First-principles data

LiScC (F-43m) (+1% uniaxial strain along [111]) was studied in DFT-LDA, where its average volume per atom equals 11.9 A^3/atom. La₂PtS (R3̄m) was studied in DFT (PBEsol), where its lowest zone-center optical phonon frequency (negative if imaginary) equals 75.03 1/cm. Within PBEsol+D3, GeF4 (I-43m) (at 4 GPa) (remark: without LO-TO splitting) is found to have a maximum zone-center phonon frequency (no LO-TO splitting) of 771 1/cm. Within DFT (PBEsol), AgAlO2 (P63/mmc) (-0.75% biaxial strain in the (11-20) plane) is found to have an average volume per atom of 10.8 A^3/atom. Experimentally, unstrained AgAlO2 (P63/mmc) has a volume of 11.09 Å³/atom (diffraction). T′-La2CuO4 (I4/mmm) (+2% biaxial strain in the (001) plane, other dimensions held) was studied in r2SCAN meta-GGA (remark: doubtful), where its phonon-limited resistivity along the c axis at 300 K equals 118900 μΩ-cm. LuLi₂GaS₄ (I4̄) was studied in DFT (PBEsol), where its average volume per atom equals 21.8 A^3/atom. Within Stillinger-Weber (force field), ordered CdS₀.₆Se₀.₄ (I4̄m2) (uniaxial [001] strain of +1%) is found to have an average volume per atom of 26.1 A^3/atom. Within r2SCAN meta-GGA, WAl (P1̄) is found to have an average volume per atom of 15.2 A^3/atom. Co₄RuWSi₄ (Cmmm) was studied in r2SCAN meta-GGA, where its average volume per atom equals 12.1 A^3/atom. Within PET-OMat-S+D3(BJ) (machine-learned potential), WMo₂S₄Te₂ (Cm) (+2% [010] uniaxial strain, lateral dimensions fixed) is found to have an E(ε) − E(0) of 4.466 meV/atom and a stress along the uniaxial loading direction (positive for tension) of 3.485 GPa. Within HSE06 hybrid DFT, LuHgOS (Cmme) is found to have an average volume per atom of 18.9 A^3/atom. Sc2InAl3N6 (P3m1) was studied in r²SCAN+rVV10, where its average volume per atom equals 10.0 A^3/atom. Within HSE06 hybrid DFT, Pt₄NbV₃ (I4/mmm) (using the Co₄NbV₃ cell parameters) is found to have a theoretical band gap of 0.00 eV. Within HSE06 hybrid DFT, SrAg₂PbCl₆ (R3̄) (+1.5% [11̄00] uniaxial strain, lateral dimensions fixed) (remark: doubtful: the k-points may have missed a band edge, or a crossing of bands) is found to have a theoretical band gap of 4.64 eV. Within LAK, RbCdClBr2 (P21/m) (remark: doubtful: it includes the strain energy of another functional's geometry) is found to have a formation energy per atom of -1.69 eV per atom. BeTe (P4₂/mnm) (uniaxial [110] strain of +1%) was studied in r²SCAN+D4, where its static dielectric constant κ equals 7.9.